Calculated properties

According to GGA-PBEsol, NaGdTi2O6 (space group I-42m) has a volume of 11.0 Å3/atom.
At the SevenNet-l3i5 (machine-learned potential) level, LaRe2SiC (space group Cmcm) shows a volume of 16.6 Å3/atom.
Experimentally, CdTe (F-43m) has a volume of 34.01 Å³/atom (diffraction). At the GGA-PBE level, wurtzite CdTe (space group P63mc) shows a volume of 36.3 Å3/atom.
At the rigid-ion Morse (force field) level, ordered Ba₀.₅Sr₀.₅TiO₃ (space group No. 123) (P4/mmm order with 67% unlike pairs) shows a volume of 12.4 Å3/atom.
At the PBEsol+SOC level, ordered Cd₀.₅Zn₀.₅O (space group No. 115) (+1% biaxial strain in the (100) plane) shows a volume of 13.9 Å3/atom.
According to rigid-ion Morse (force field), ordered Mg₀.₂₅Zn₀.₇₅O (space group No. 156) (-3% uniaxial strain along [0001]) has a volume of 11.6 Å3/atom.
At the MACE-MPA-0 (machine-learned potential) level, Ca₂H₃PO₆ (space group No. 189) shows a volume of 11.2 Å3/atom.
According to GGA-PBE, Ba2HfS4 (space group I4/mmm) (-1.5% biaxial strain in the (100) plane) has a volume of 27.1 Å3/atom.
As measured, Mg2Si (Fm-3m) has a volume of 21.34 Å³/atom (diffraction). According to AM05, cubic Mg₂Si has a volume of 21.5 Å3/atom.
Experiment gives MnZn (Pm-3m) a volume of 14.47 Å³/atom (diffraction). At the r²SCAN level, MnZn (space group No. 221) (remark: doubtful) shows a volume of 14.4 Å3/atom.
According to GGA-PBE, ordered Hf₀.₅Zr₀.₅O₂ (space group No. 115) (+3% uniaxial strain along [001]) has a volume of 11.7 Å3/atom.
According to GGA-PBEsol, HfZrSi2O8 (space group I-4m2) (at 3 GPa) has a volume of 10.7 Å3/atom.
At the GGA-PBE level, ordered NbAs₀.₅P₀.₅ (space group No. 44) (+0.5% uniaxial strain along [100]) shows a volume of 16.9 Å3/atom.
According to GGA-PBEsol, ordered CsCl₀.₅Br₀.₅ (space group No. 123) (+1.2% biaxial strain in the (001) plane) has a volume of 36.6 Å3/atom.
At the AM05 level, ordered ZnS₀.₇₅Se₀.₂₅ (space group No. 156) shows a volume of 20.5 Å3/atom.
According to DFT-LDA, NaVSe₂ (space group No. 166) has a volume of 19.7 Å3/atom.